1. cerous oxide (P-3m1): rVV10 Ce spin moment 0.82 Bohr magnetons
2. cerium tetraboride (P4/mbm): rev-vdW-DF2 Ce spin moment 0.00 Bohr magnetons
3. Ce$_7$Ni$_3$ (P6$_3$mc): HSEsol Ce spin moment 1.02 Bohr magnetons
4. filled skutterudite CeFe4P12: r²SCAN+rVV10 Ce spin moment 0.00 Bohr magnetons
5. Ce$_3$Pd$_3$Bi$_4$ (I-43d): r2SCAN Ce spin moment 0.91 Bohr magnetons
6. filled skutterudite CeRu4P12: r²SCAN+rVV10 Ce spin moment 0.67 Bohr magnetons
7. CeCo3B2 (P6/mmm, #191): revPBE Ce spin moment 0.00 Bohr magnetons, Co spin moment 0.00 Bohr magnetons
8. CePt (Cmcm): LDA Ce spin moment 0.27 Bohr magnetons
9. tetragonal cerium dicarbide (I4/mmm): r²SCAN+rVV10 Ce spin moment 0.69 Bohr magnetons; vs experiment: ordered moment = 1.74 μB (for Ce, 5 K, neutron powder diffraction)
10. CeAl2 (Fd-3m): HSE06 Ce spin moment 1.11 Bohr magnetons; vs experiment: ordered moment = 0.8 μB (for Ce, approximate amplitude of sinusoidally modulated moment (spin density wave))
11. CeVO4 (I41/amd): PBE0 Ce spin moment 0.95 Bohr magnetons
12. CeB6 (Pm-3m): rVV10 Ce spin moment 0.00 Bohr magnetons; vs experiment: ordered moment = 0.7 μB (CaB6 type, for Ce, 1.3 K)